ZnSrGe2 (space group #11) by r2SCAN+rVV10 → calculated bandgap 0.00 eV
TmCuW2O8 (space group P2/c) by DFT-HSE06 (remark: 4f levels left out) → calculated bandgap 2.40 eV
NbIr16Ca7O48 (space group #12) by DFT-HSE06 → calculated bandgap 0.53 eV
CaLiAs (space group #62) by G0W0 with spin-orbit coupling → calculated bandgap 2.34 eV
K2MgZnF6 (space group P4/mmm) by DFT-HSE06 → calculated bandgap 7.72 eV
KBO2 (space group #167) by DFT-HSE06 → calculated bandgap 5.98 eV
PdAg2 (space group C2/m) by DFT-r2SCAN → calculated bandgap 0.00 eV
Ge2As2Se5 (space group #164), start: r²SCAN by GW (G₀W₀@r2SCAN) → calculated bandgap 0.76 eV
Ag40SnSi7O32 (space group Cm) by r2SCANh → calculated bandgap 1.47 eV
Lu2Ba3O6 (space group #64) by G0W0 with spin-orbit coupling → calculated bandgap 4.07 eV
VTi15O24 (space group #1) by DFT-HSE06 → calculated bandgap 0.97 eV
BiRbGeS4 (space group #14) by DFT-r2SCAN → calculated bandgap 2.26 eV; vs experiment: BiRbGeS4 (monoclinic): band gap 2.23 eV
Zn8Cd3BaTe12 (space group #1) by HSEsol → calculated bandgap 1.66 eV
AlGeTe3 (space group #162) by DFT-HSE06 → calculated bandgap 1.71 eV
Cr2B (space group #70) by DFT-r2SCAN → calculated bandgap 0.00 eV; vs experiment: band gap 0 eV (a metal, no gap)
CdSiF6 (space group #148) by G0W0 with spin-orbit coupling → calculated bandgap 9.97 eV
AgZn2BO4 (space group I-4) by DFT-HSE06 → calculated bandgap 2.02 eV
ordered Hg0.75Zn0.25S (space group #215) by DD-r2SCANH with spin-orbit coupling → calculated bandgap 1.04 eV
TiMgHo2O6 (space group #14) by DFT-HSE06 (remark: 4f levels left out) → calculated bandgap 5.07 eV
GaBa3As3 (space group #64) by DFT-HSE06 → calculated bandgap 1.10 eV
Ti2La2SiO9 (space group #12) by DFT-r2SCAN → calculated bandgap 3.10 eV
CsAgZrTe3 (space group Cmcm) by DFT-HSE06 → calculated bandgap 0.25 eV
Zn2CuCa2P3 (space group #194) by DFT-HSE06 → calculated bandgap 0.87 eV
Sc3Ga5O12 (space group Ia-3d) by DFT-HSE06 → calculated bandgap 5.45 eV